Simulation summary

At the DD-RSH-CAM with spin-orbit coupling level, LiAlI4 (I-4) shows a calculated DD-RSH-CAM minimum direct gap minus fundamental gap of 0.11 eV. In the lab, SiTa3 (P42/n) shows a formation enthalpy of -37 kcal/mol (298 K). According to DFT-r2SCAN, A15 SiTa3 has a formation energy from the elements of -0.30 eV atom⁻¹. According to DFT-PBEsol, Sc2Zn3Ge (R-3m) has an average volume per atom of 16.3 A^3/atom. At the r2SCAN+rVV10 level, tetragonal As2PdRb2Zr (P42/nmc) shows an average volume per atom of 26.8 A^3/atom. At the DFT-r2SCAN level, rhombohedral AcKO2 (R-3m) shows an average volume per atom of 20.2 A^3/atom. According to DFT-r2SCAN, cubic LaH3 (lanthanum trihydride) (Fm-3m) has an average volume per atom of 10.8 A^3/atom. At the r2SCAN+rVV10 level, orthorhombic BiSeCl (bismuth selenochloride) (Pnma) shows a min. optical phonon freq. of 28 cm-1 and a highest Γ-point phonon frequency including LO–TO splitting of 219 cm-1. At the DFT-r2SCAN level, hexagonal AsKZn (P63/mmc) shows a static relative permittivity of 11.9. According to r2SCAN+rVV10, trigonal AgTe2 (P-3m1) has a mass density of 7.66 g/cm³, a ΔE vs. competing phases of 57 meV/atom, an atomization energy per atom of 2.71 eV atom⁻¹ and a total DOS at the Fermi energy of 0.47 per eV per atom. According to r2SCAN+rVV10, orthorhombic Ba6Bi5Sb4 (Immm) has a formation energy from the elements of -1.00 eV atom⁻¹. According to Boltzmann equation in PET-OMAD (on a structure that the potential relaxed and DFT didn't), tetragonal MgGeAs2 (magnesium germanium arsenide) (I-42d) (temperature: 300) has an average κL at 300 K (MLIP, BTE) of 7.70 W m⁻¹ K⁻¹, a largest eigenvalue of the κl tensor at 300 K (MLIP + BTE) of 7.70 W m⁻¹ K⁻¹, a lattice contribution to the thermal conductivity at 300 K, minimized over direction (Boltzmann equation, ML interatomic potential) of 7.60 W m⁻¹ K⁻¹, a lattice thermal conductivity anisotropy ratio κ_max/κ_min at 300 K (BTE, machine-learned potential) of 1.01, a mean phonon thermal conductivity κph at 300 K for isotopically pure material (Boltzmann transport, machine-learned force field) of 7.80 W m⁻¹ K⁻¹ and a phonon ⟨Γ/ω⟩ at 300 K (MLIP, BTE) of 1.0 %. According to DFT (LDA), CsLiCl2 (P4/nmm) has a TDDFT absorption depth at 30.4 nm of 154.5 nm, a TDDFT absorption depth at 58.4 nm of 11.3 nm, a TD-DFT reflectivity R at λ = 30.4 nm of 0.30 %, a TD-DFT reflectivity R at λ = 58.4 nm of 9.9 % and an α⁻¹(30.4 nm)/α⁻¹(58.4 nm) of 13.7. At the r2SCAN+rVV10 level, CsRbPt (P63/mmc) shows a calculated band gap of 1.93 eV. According to r2SCAN+rVV10, orthorhombic Rh3Si2Y (Imma) has a formation energy from the elements of -1.13 eV atom⁻¹. At the r2SCAN+rVV10 level, CrSeBr (I41md) shows a formation energy from the elements of -0.94 eV atom⁻¹. According to DFT-r2SCAN, hexagonal C2MgSTi4 (P-6m2) has a formation energy from the elements of -0.98 eV atom⁻¹. In the lab, CsSnF3 (P21/c) shows a volume of 22.72 Å³/atom (296 K, diffraction). At the r2SCAN+rVV10 level, monoclinic CsSnF3 (cesium tin fluoride) (Cc) shows an average volume per atom of 21.1 A^3/atom. At the strained cells' stresses (r2SCAN) level, tetragonal AlCuS4Zn2 (I-4) (temperature: 300, bands: hse06, carriers: holes, doping: 19) shows a longitudinal (P-wave) modulus fed into AMSET of 133 GPa. At the DFT-r2SCAN level, Cr3Si-type Nb3Sb shows a magnetic moment per atom of 0.00 Bohr magnetons per atom. At the r2SCAN+rVV10 level, tetragonal In8Rb (I4/mmm) shows a magnetic moment per atom of 0.00 Bohr magnetons per atom. At the r2SCAN+rVV10 level, Tl2Cu2HfTe4 (C222) shows a formation energy from the elements of -0.45 eV atom⁻¹. According to DFT-r2SCAN, hexagonal CaSi4Y (P6/mmm) has an average volume per atom of 19.7 A^3/atom. At the DFT-HSE06 level, triclinic C4CaN4Se4Zn (P1) shows a calculated direct band gap of 4.23 eV. According to DD-r2SCANH with spin-orbit coupling, monoclinic HO4Rb2Ta (Cm) has an excess of the smallest direct bandgap over the fundamental bandgap at the DD-r2SCANH level of 0.72 eV.